Simulation summary

Calculations on SiGeO$_{4}$ (Cmmm) with GGA-PBE yield an a-axis lattice constant of 6.144 angstrom, a lattice parameter b of 6.207 angstrom and a length of lattice vector c of 2.809 angstrom.
Calculations on LiAg$_{3}$Se$_{2}$ (C2/m) with GGA-PBEsol yield a heat of formation of -0.31 eV/atom.
With r2SCAN+rVV10, we obtain for a (010) slab of Hf$_{2}$TiC$_{3}$ (Cmmm) (t$_{film}$ = 6.8 Å) (remark: doubtful: it includes the strain energy of another functional's geometry) a specific surface energy of 2.16 J m⁻².
Calculations on EuO (Fm-3m) with GGA-PBEsol yield a magnetic moment of 3.46 Bohr magnetons per atom. When EuO (Fm-3m) is measured, the saturation moment per atom is 3.4 μB (NaCl type, 0 K).
Calculations on a (11-20) slab of RbSrCO$_{3}$F (P-6m2) (t$_{film}$ = 13.2 Å) with r2SCAN+D3(BJ) yield an E$_{vac}$ − E$_{CBM}$ of 1.25 eV.
Calculations on a (001) slab of MgTe (Fm-3m) (t$_{film}$ = 14.9 Å) with HSEsol yield a theoretical electronic band gap of 1.09 eV. Experimentally, bulk MgTe (phase not stated) has a band gap of 3.49 eV.
Calculations on a (110) slab of 3C-SiC (F-43m) (H-capped slab of thickness 4.6 Å) with HSE06@PBE yield a theoretical electronic band gap of 3.70 eV. Experimentally, bulk SiC (β, sphalerite, F-43m) has a band gap of 2.3 eV (298 K).
With GGA-PBEsol, we obtain for GdN (Fm-3m) an a-axis lattice constant of 4.925 angstrom, a ρ$_{calc}$ of 9.524 g/cm³, a mean nearest-neighbour distance of 2.462 angstrom and a shortest interatomic distance d$_{min}$ of 2.462 angstrom. When it is measured, a = 4.98 Å (rocksalt) and the density is 9.1 g/cm³ (cubic, theoretical density).
With WC, we obtain for the (0001) surface of InCu3O2 (R-3m) (6.5 Å film) an E$_{vac}$ − E$_{CBM}$ of 3.73 eV.
Calculations on Hf$_{2}$TiN$_{3}$ (I4/mmm) with GGA-PBEsol yield a density of states within about 0.2 eV of the Fermi energy of 0.334 states/eV per atom.
With PET-OMAD-S+D3(BJ) (machine-learned potential), we obtain for AlN (Fm-3m) an aggregate compressional wave velocity V$_{P}$ of 11.77 km/s, a polycrystalline transverse sound velocity of 7.505 km/s and a Debye temperature Θ$_{D}$ from the average sound velocity of 1223 K. Experimentally, AlN (P63mc) has a longitudinal speed of sound of 10400 m/s (single crystal, thickness extensional mode). Experimentally, AlN (hexagonal, P63mc) has a Debye temperature of 950 K (from elastic constants, from polycrystalline elastic constants). Experimentally, AlN (wurtzite, P63mc) has a transverse speed of sound of 6333 m/s.
With GGA-PBE, we obtain for neutral Sc on the Y site (Sc$_{Y}$) in Y$_{2}$Sc$_{3}$N$_{5}$ (C2/m) (periodic cell with 30 atoms) an average outward breathing displacement of the defect's nearest neighbours of -0.066 angstrom and a maximum change in position of a host atom of 0.068 angstrom.
Calculations on a sheet of Sb2S2BrI with GGA-PBE yield an E$_{vac}$ − E$_{CBM}$ of 3.73 eV.
Calculations on HfSn$_{2}$Se$_{6}$ (C2/m) with PBE+D3(BJ) yield an average interlayer spacing of 6.052 angstrom.
Calculations on a (11-20) slab of MgZnTe$_{2}$ (P3m1) (t$_{film}$ = 4.4 Å) with PBE+D3 yield an ionization potential (IP) of 5.76 eV.
With DFT-LDA, we obtain for α-LiGaO$_{2}$ an average volume per atom of 8.4 A^3/atom. When LiGaO2 (Pna21) is measured, the volume is 10.75 Å³/atom (diffraction).
Calculations on a (11-20) slab of hexagonal InN (t$_{film}$ = 9.0 Å) with r2SCAN meta-GGA yield an E$_{vac}$ − E$_{CBM}$ of 4.87 eV. As measured, InN (P63mc) has an electron affinity of 5.8 eV (approximate value).
Calculations on vanadium substituting for Hf in HfZrN$_{2}$ (P4/mmm) (1 out of 8) with GGA-PBE yield an a-axis lattice constant of 3.220 angstrom, a length of lattice vector c of 4.554 angstrom, an average distance from the dopant site to its 6 nearest neighbors of 2.265 angstrom and a relative change in mean atomic volume of -1.034 %.
Calculations on Sn$_{2}$GeN$_{4}$ (P2$_{1}$/m) with r2SCAN meta-GGA yield an energy of mixing ΔE$_{mix}$ (reference states: Ge$_{3}$N$_{4}$ and Sn$_{3}$N$_{4}$, both in space group P63/m) of 39.18 meV/atom.
Calculations on HfZrCN (R3m) with GGA-PBE yield an a-axis lattice constant of 3.272 angstrom, a length of lattice vector c of 16.05 angstrom, a ρ$_{calc}$ of 9.899 g/cm³, a mean nearest-neighbour distance of 2.303 angstrom and a shortest interatomic distance d$_{min}$ of 2.292 angstrom.
With PET-OMat-S (machine-learned potential), we obtain for the (010) surface of InGaAlP3 (Cm) (3.9 Å film) a specific surface energy of 0.58 J m⁻².
Calculations on a neutral Hg vacancy (V$_{Hg}$) in Hg$_{3}$Li (P6$_{3}$/mmc) (24-atom supercell, Li-rich conditions) with r2SCAN+SOC (remark: doubtful: it includes the strain energy of another functional's geometry) yield a defect formation enthalpy ΔH$_{f}$ of 0.31 eV.
Calculations on the (110) surface of IrNiSi2 (Pmm2) (6.7 Å film) with GGA-PBEsol yield a work function Φ of 4.91 eV.
With r2SCAN meta-GGA, we obtain for a (010) slab of TiNbB$_{2}$ (Amm2) (t$_{film}$ = 4.9 Å) a density of states within about 0.2 eV of the Fermi energy of 0.916 states/eV per atom.
With GGA-PBEsol, we obtain for the (110) surface of NiCuAl2 (P4/mmm) (4.1 Å film) a mean nearest-neighbour distance of 2.463 angstrom, a film thickness (nucleus to nucleus) of 2.139 angstrom and a shortest interatomic distance d$_{min}$ of 2.433 angstrom.
With GGA-PBEsol, we obtain for N substituting for O (N$_{O}$) in hexagonal GeO$_{2}$ (1 out of 18) (remark: doubtful) a maximum local spin moment of 0.594 μB.
Calculations on the (110) surface of zinc-blende CdS (F-43m) (8.2 Å film) with HSE06 hybrid DFT yield a theoretical minimum direct band gap of 2.749 eV. When bulk CdS (cubic, F-43m) is measured, the band gap is 2.48 eV.
With r2SCAN+D3(BJ), we obtain for a neutral As vacancy (V$_{As}$) (site 2 of 5) in In$_{2}$Ga$_{3}$As$_{5}$ (Cm) (40-atom host supercell, chemical potentials taken from the elemental phases) (remark: doubtful: it includes the strain energy of another functional's geometry) a defect formation enthalpy ΔH$_{f}$ of 2.60 eV.
Calculations on Cd substituting for Ag in Ag2Ta2S3Te3 (Amm2) (1 in 6) with PET-OMAD-S (machine-learned potential) yield a substitution energy of -0.24 eV.
Calculations on a neutral Ni vacancy (V$_{Ni}$) in CoNiCuAl (I-4m2) (periodic cell with 32 atoms) with GGA-PBEsol yield a density of states within about 0.4 eV of the Fermi energy of 1.061 states/eV per atom, a spin polarization near E$_{F}$ of -43.18 %, a total magnetization of the cell of 6.854 μB and a maximum local spin moment of 0.745 μB.
With GGA-PBEsol, we obtain for a neutral N vacancy (V$_{N}$) (next to 3 Ge and 1 Sn) in Ge$_{4}$SnSiN$_{8}$ (R3m) (periodic cell with 28 atoms) an average outward breathing displacement of the defect's nearest neighbours of -0.030 angstrom and a maximum change in position of a host atom of 0.244 angstrom.
With DFT-LDA, we obtain for neutral Br_Na in tetragonal BiNaF2Br2 (P4mm, No. 99) (under +2% of biaxial strain in the (001) plane, 24-atom cell, from the pure elements) (remark: doubtful: it includes the strain energy of another functional's geometry) a defect formation enthalpy ΔH$_{f}$ of 4.66 eV.